First-principles data

The (0 0 1) surface plane of LaZnGa$_{3}$ (P2$_{1}$/m) (22.8 Å film) was studied in BEEF-vdW, where its E$_{vac}$ − E$_{F}$ equals 4.6 eV.

A (11$\bar{2}$0) slab of Rb$_{3}$HCl$_{2}$ (about 9 Å thick ({110} on the underlying cubic axes), with Tl for the outermost Rb) was studied in HSEsol, where its theoretical band gap equals 3.7 eV.

PdAuAg4 (C2/m) was studied in HSE12, where its theoretical band gap equals 0.0 eV.

GdNiGa (P$\bar{6}$2m) was studied in SevenNet-0 (machine-learned potential), where its mean atomic volume equals 18 Å3/atom.

The (1 0 0) surface plane of FeCo$_{4}$Ni$_{8}$ (C2/m) (11.7 Å film) was studied in AM05 (remark: doubtful: it includes the strain energy of another functional's geometry), where its surface energy γ equals 3.4 J/m².

Within PET-OMAD-S (machine-learned potential), the (1 0 0) surface plane of YZnGa$_{3}$ (I4mm) (6.2 Å film) is found to have a surface energy γ of 0.8 J/m².

$\mathrm{B_{C}}$ in Mo$_{5}$Ge$_{3}$C (P6$_{3}$/mcm) (1 in 4) was studied in PBEsol, where its density of states within about 0.4 eV of the Fermi energy equals 0.736 states/eV per atom.

Mg$_{4}$CdHgSe$_{6}$ (P1) was studied in HSE06, where its ΔE$_{f}$ equals -1.1 eV per atom.

A neutral H interstitial in SrIrSi (P4/nmm) (24-atom cell) was studied in BEEF-vdW, where its density of states within about 0.4 eV of the Fermi energy equals 0.448 states/eV per atom.

$\mathrm{As_{O}}$ in Föppl-structure dilithium peroxide (2.78% As) was studied in HSE06 (remark: doubtful), where its theoretical largest eigenvalue gap in the neighborhood of the Fermi level equals 1.305 eV. In the lab, undoped LiO (P63/mmc) shows an optical gap of 3.0 eV (powder, 295 K, UV/Vis diffuse reflectance).

Within AM05, $\mathrm{Al_{Pt}}$ in LaPtAs (P6$_{3}$/mmc) (1 in 8) (remark: doubtful: it includes the strain energy of another functional's geometry) is found to have a substitution energy E$_{sub}$ of 1.9 eV.

Within HSE06, neutral $\mathrm{V_{Cu}}$ (site 4 of 5) in PtCu$_{5}$ (Cm) (36-atom cell, Cu-rich) (remark: doubtful: it includes the strain energy of another functional's geometry) is found to have an energy of formation of 1.1 eV.

Within HSE06, BaIr$_{2}$In$_{5}$ (Immm) is found to have a theoretical band gap of 0.0 eV.

Cd substituting for Ga (next to 3 As and 1 P) in Ga3Al2P2As3 (C2) (1 in 9) was studied in r²SCAN+rVV10 (remark: doubtful: it includes the strain energy of another functional's geometry), where its substitution energy E$_{sub}$ equals 1.6 eV.

The (11$\bar{2}$0) surface plane of NaLiBe$_{2}$As$_{2}$ (P$\bar{3}$m1) (9.5 Å film) was studied in PBEsol, where its ionization energy equals 4.5 eV.

Nb$_{4}$SbSe$_{8}$ (F$\bar{4}$3m) was studied in r²SCAN, where its density of states within about 0.4 eV of the Fermi energy equals 0.646 states/eV per atom.